compound	space group	system	lab value	functional	remark	result
Al3 Ni2 Pd1(101) surface	P4/mmm	8.3 Å film	-	HSE06 hybrid DFT	-	work function 4.5 eV
Nb4 W3	R-3m	Mo-on-Nb substitution (Mo_Nb) (next to 5 Nb and 3 W), 1 in 16	-	r2SCAN-L	-	density of states within about 0.4 eV of the Fermi level 0.807 states/eV per atom
Au1 S2 Sb2	P2_1/m	isolated sheet, 2 layers	-	HSE06 hybrid DFT	doubtful	work function 5.3 eV
B2 Co1 La1 Ru1	I-4m2	-	-	HSE06 hybrid DFT	-	density of states within about 0.4 eV of the Fermi level 0.211 states/eV per atom
Ca1 Pd3 S4	Pm-3n	N-on-S substitution (N_S), 1 in 16	-	r2SCAN meta-GGA	-	computed gap between filled and empty levels 0.000 eV
ordered Hf0.6Ti0.4S0.4Se1.6	C2/m	isolated sheet, 1 layer	-	r2SCAN+D3(BJ)	-	formation energy -1.4 eV/atom
ordered Hf0.125Ti0.875N	C2/m	Mo-on-Ti substitution (Mo_Ti) (site 4 of 4), 1 in 21	-	r2SCAN meta-GGA	doubtful	substitution energy 3.1 eV
Cu4 Ga8 Y1	C2/m	neutral interstitial C (C_i), 26-atom cell	-	r2SCAN meta-GGA	-	density of states within about 0.4 eV of the Fermi level 0.253 states/eV per atom
GaAlBAs2P	C2	-	-	HSE06 hybrid DFT	-	formation energy -0.3 eV/atom
Al1 H6 Li1 Rb2	Fm-3m	Ba-on-Rb substitution (Ba_Rb), 1 in 8	-	PET-OMat-S (machine-learned potential)	-	substitution energy -0.9 eV
Ge1 Pd2	P31m	Mn-on-Ge substitution (Mn_Ge) (site 1 of 2), 1 in 9	-	OFR2	-	density of states within about 0.4 eV of the Fermi level 0.328 states/eV per atom; spin polarisation near the Fermi level 9.47 %; net spin moment of the cell 4.765 μB; largest spin moment on one atom 4.033 μB
MgFeSn2O6	R3	neutral Sn vacancy (site 1 of 2), 40-atom cell, from the pure elements	-	r2SCAN+rVV10	doubtful: it includes the strain energy of another functional's geometry	formation energy 0.6 eV
Bi1 Ge1 Sb1 Te4	P2	-	-	DFT (PBEsol)	-	density of states within about 0.4 eV of the Fermi level 0.310 states/eV per atom
Cu1 Hf1 Sn1	P6_3mc	-	-	HSE06 hybrid DFT	-	density of states within about 0.4 eV of the Fermi level 0.278 states/eV per atom
ordered Ga0.5Al1.5BP3	C2	neutral Al-on-P antisite defect (Al_P) (next to 2 Al and 2 B), 36-atom cell, from the pure elements	-	DFT (PBEsol)	-	formation energy 2.2 eV
MgGeO3 ilmenite	-	Si-on-Mg substitution (Si_Mg), 1 in 8	undoped MgGeO3 (Pbca): optical gap 5.68 eV (polycrystal, 295 K, diffuse reflectance)	r2SCAN+SOC	-	computed widest gap near the Fermi level 3.126 eV; computed gap between filled and empty levels 1.629 eV
O3 Si1 Zn1	R3c	-	O3 Si1 Zn1 (C2/c): volume 11.05 Å³/atom (diffraction)	rigid-ion Morse (force field)	-	volume 9 Å³/atom
VPd	P4/nmm	(100) surface, 4.6 Å film	-	DFT (PBEsol)	-	density of states within about 0.2 eV of the Fermi level 0.925 states/eV per atom
Pt3 Si4 Zr2	P2_1/c	-	-	HISS	-	density of states within about 0.4 eV of the Fermi level 0.257 states/eV per atom
VTeI	P21/m	sheet, 2 layers	-	HSEsol	-	computed band gap 1.0 eV
La2Pt3AgSn4	P-4m2	Bi substituting for Sn (site 2 of 3), 1 in 16	-	r2SCAN+SOC	-	substitution energy 1.1 eV
N1 Pt1 Sb1 Sr2	P4/mmm	Sn-on-Sb substitution (Sn_Sb), 1 in 6	-	r2SCAN-L	doubtful: it includes the strain energy of another functional's geometry	substitution energy 1.1 eV
As1 Nb1 O5(100) surface	P4/n	16.5 Å film	-	MS0	doubtful: it includes the strain energy of another functional's geometry	surface energy 1.1 J/m2
Fe6Co	R-3m	-	-	PBEsol+SOC	-	density of states within about 0.2 eV of the Fermi level 0.850 states/eV per atom; largest spin moment on one atom 2.438 μB; largest orbital moment on one atom, in size 0.073 μB